First-principles data

ZnTiO3 (Pna21), -1.5% biaxial strain in the (001) plane / rigid-ion Morse (force field) (remark: doubtful) / average volume per atom 9.8 Å3/atom
As2 Ga3 In3 N4 (Cm, #8) / PET-OMat-S (machine-learned potential) (remark: without LO-TO splitting) / highest phonon wavenumber at q = 0 (without LO–TO splitting) 561 cm^-1
BaCaVO4 (I4mm), -1.5% biaxial strain in the (100) plane / DFT-PBEsol / average volume per atom 12.9 Å3/atom
YSc2In2N5 (R-3m) / DFT-PBE / a-axis length 3.331 Å / lattice parameter c 39.83 Å / mass density 6.228 g/cc / mean nearest-neighbor separation 2.324 Å
Rh1 Ru5 (C2/m, #12) / r2SCAN+rVV10 / electronic DOS in a window of about ±0.2 eV centered on the Fermi energy 1.020 states/eV per atom
Cd1 S1 (P63/mmc, #194), uniaxially strained by +2% along [11-20] / DFT-PBEsol (remark: doubtful) / average high-frequency dielectric constant 9.909 / zero-frequency electronic refractive index (directional average) 3.148 [expt.: unstrained Cd1 S1 (P63mc): electronic permittivity = 5.32, refractive index = 2.32]
Mo1 Ti1 (Cmmm, #65), +0.5% (001) biaxial strain / EAM (force field) (remark: doubtful: it relaxed to a cell whose proportions differ from the given one's by over 8%) / average volume per atom 16.6 Å3/atom
Co4 In1 Li1 Se8 (F-43m, #216) / RPBE+U / calculated Eg 0.38 eV
Ag3Cu2NiIn2 (Amm2) / DFT (LDA) / electronic DOS in a window of about ±0.2 eV centered on the Fermi energy 0.365 states/eV per atom
WMoS2Se2 (P-6m2) / PBE+D3(BJ) / electron effective mass 0.50 m0
Cl2 Lu1 P2 Ta1 (R-3m, #166), under 6 GPa / HSE03 / calculated Eg 0.00 eV
Pt2Si (P-62m), +3.6% uniaxial strain along [0001] / DFT-PBE / average volume per atom 15.0 Å3/atom [expt.: unstrained Pt2Si (I4/mmm): volume = 15.49 Å³/atom (diffraction)]
Sr2WReO6 (Fm-3m) / SevenNet-l3i5 (machine-learned potential) / isotropic aggregate VP 5.124 km/s / polycrystalline transverse sound velocity 1.925 km/s / elastic Debye temperature θD 273.5 K
Bi2 Sb4 Se1 Te8 (Cm, #8) / PBE0@PBE / calculated Eg 1.00 eV
Mo1 N2 Nb1 (P-3m1, #164), under biaxial strain of +2% in the (0001) plane, other dimensions fixed / AM05 / electronic DOS in a window of about ±0.2 eV centered on the Fermi energy 0.402 states/eV per atom / avg. Fermi velocity vF 5.827 10⁵ m/s / E(ε) − E(0) 20.09 meV/atom / average in-plane stress (tensile positive) 14.64 GPa
Al1 In1 N1 Sb1 (P3m1, #156), uniaxially strained by -1% along [0001] / DFT (LDA) / lowest zone-centre optic mode frequency (negative when imaginary) 61.09 cm^-1
AgVS2 (C2/m) / DFT-PBEsol / mean bond length between the V site and its 6 nearest neighbours 2.324 Å
Ca1 Cd1 Mg2 Te4 (Cm, #8) / HSE06@PBE / calculated Eg 2.49 eV
B8 MgTe, -1% (10-10) biaxial strain / DFT-PBEsol / static dielectric constant ε0 18.2 [expt.: unstrained MgTe (β, wurtzite, P63mc): static permittivity = 6.1]
As1 Cd2 I1 (P3m1, #156) / PBE+D3(BJ) (remark: doubtful) / Voigt–Reuss–Hill shear modulus 5.40 GPa / VRH Young's modulus 15.19 GPa / c11 52.36 GPa / c12 40.09 GPa / c13 9.67 GPa / c33 36.01 GPa
Br6 Cd1 Pb2 (P3m1, #156) / rev-vdW-DF2 / lowest zone-centre optic mode frequency (negative when imaginary) 13.45 cm^-1
InHgO (Cmme), at 9 GPa / rSCAN / electronic DOS in a window of about ±0.2 eV centered on the Fermi energy 0.324 states/eV per atom
Li2 Mg1 O6 Si2 (R-3, #148), under 9 GPa / HSE06@PBE / calculated Eg 8.44 eV
Li2 O6 P1 Ta1 (P4/m, #83), under 2 GPa / DFT-PBE / lowest zone-centre optic mode frequency (negative when imaginary) -520.3 cm^-1